Computed values

## AgPd2Sc3 (space group P4/mmm)
r²SCAN results
volume: 18.6 Å³/atom

## Cu3Ni4Co (space group Cmmm)
HSE06 results
remark: doubtful: it relaxed to a cell whose proportions differ from the given one's by over 8%
volume: 11.9 Å³/atom

## AlGa3As4 (space group Cm)
SevenNet-0+D3(BJ) (machine-learned potential) results
volume: 22.9 Å³/atom

## Zr4Ir4Si3Ge (space group Pm)
MACE-MPA-0 (machine-learned potential) results
volume: 16.5 Å³/atom

## tetragonal MoO2
PET-OMat-S (machine-learned potential) results
volume: 12.0 Å³/atom
measured: volume = 11.02 Å³/atom (diffraction)

## Cu4Al2InBS8 (space group C2), +0.5% biaxial strain in the (001) plane
GGA-PBEsol results
volume: 17.7 Å³/atom

## NbW6Ta (space group P4/mmm)
rSCAN results
volume: 16.2 Å³/atom

## Nb10Si7 (space group P-31m)
GGA-PBEsol results
volume: 15.7 Å³/atom

## Cd4Sb2S (space group I4/mmm)
r²SCAN+D3(BJ)-ATM+SOC results
volume: 27.3 Å³/atom

## MgC2 (space group C2/m)
PET-OMAD-S (machine-learned potential) results
volume: 11.9 Å³/atom

## Y4N2STe2 (space group C2/m), -1.6% uniaxial strain along [001]
GGA-PBEsol results
volume: 23.1 Å³/atom

## HgB2C8N8 (space group P-3m1)
rev-vdW-DF2 results
volume: 16.6 Å³/atom

## CaMg5Se6 (space group C2/m), +1.6% biaxial strain in the (100) plane
GGA-PBEsol results
volume: 21.5 Å³/atom

## Mo2Ti2S3Te5 (space group P3m1)
r²SCAN+rVV10 results
volume: 23.4 Å³/atom

## Fe2RuSr3S9 (space group P-3m1)
r²SCAN results
remark: doubtful
volume: 20.8 Å³/atom

## Al4NiCoRh2 (space group P4/mmm)
GGA-PBEsol results
volume: 12.3 Å³/atom

## HgSr2AsSb (space group Cmc21), (001) plane strained biaxially by -0.5%
PET-OMAD-S (machine-learned potential) results
volume: 29.9 Å³/atom

## GaAlAg2Te4 (space group Pc)
r²SCAN results
volume: 30.7 Å³/atom

## InGaO3 (space group Cmc21), +1% biaxial strain in the (010) plane
HSE06+D3 results
volume: 12.9 Å³/atom
measured: unstrained InGaO3 (P63/mmc): volume = 11.42 Å³/atom (diffraction)

## Cd2Cu2SSe3 (space group Cmmm)
GGA-PBEsol results
volume: 18.9 Å³/atom

## Ba2KO6I (space group Fm-3m)
SevenNet-l3i5 (machine-learned potential) results
volume: 16.8 Å³/atom

## InAu2O4 (space group I41/a)
r²SCAN results
volume: 12.4 Å³/atom

## NiCuRh4Ru6 (space group P3m1)
GGA-PBEsol results
volume: 13.1 Å³/atom

## In5N3As2 (space group I4/mmm)
SevenNet-l3i5 (machine-learned potential) results
volume: 17.8 Å³/atom